rock-salt GeSe
functional: r²SCAN
V/N: 22.2 Å^3/atom
observed: GeSe (Pnma): volume 22.91 Å³/atom (diffraction)

Fe₇W (Im3̄m)
functional: PW91
V/N: 11.9 Å^3/atom

HfSi₂C₂Sn (Imm2)
functional: PBEsol
V/N: 14.7 Å^3/atom

AlTaO4 (C2/m), +0.75% biaxial strain in the (001) plane
functional: PBE
V/N: 12.2 Å^3/atom
observed: unstrained AlTaO4 (C2/m): volume 11.73 Å³/atom (diffraction)

MgZn₃O₄ (Cm), uniaxial strain ε = +1% along [001]
functional: rigid-ion Morse (force field)
V/N: 11.8 Å^3/atom

NaAg3Fe4F12 (Pm)
functional: PBE+U
V/N: 13.4 Å^3/atom

21R-SiC
functional: SevenNet-l3i5 (machine-learned potential)
V/N: 10.5 Å^3/atom
observed: SiC (P3m1): volume 10.35 Å³/atom (diffraction)

SrSnNCl (R3m)
functional: PBE+D3(BJ)
V/N: 22.7 Å^3/atom

Ga2NP (R3m), at 12 GPa
functional: BLYP
V/N: 15.4 Å^3/atom

ZrSi₂CGe₂ (P3m1)
functional: PBEsol
V/N: 16.3 Å^3/atom

Li₃YBr₆ (Fm3̄m)
functional: MACE-MPA-0 (machine-learned potential)
V/N: 33.2 Å^3/atom

HfZrV2Si4 (Pmm2), at 5 GPa
functional: r²SCAN
V/N: 15.1 Å^3/atom

CoFe (Cmm2)
functional: MACE-MPA-0 (machine-learned potential)
V/N: 11.6 Å^3/atom
observed: CoFe (Pm-3m): volume 11.66 Å³/atom (diffraction)

TaMoS₃Se (P3m1)
functional: LDA
V/N: 18.3 Å^3/atom

Nb (Fm-3m)
functional: LDA
V/N: 17.8 Å^3/atom
observed: Nb (Im-3m): volume 18.56 Å³/atom (diffraction)

GeGaSbTe₄ (I4̄m2)
functional: LDA
V/N: 28.9 Å^3/atom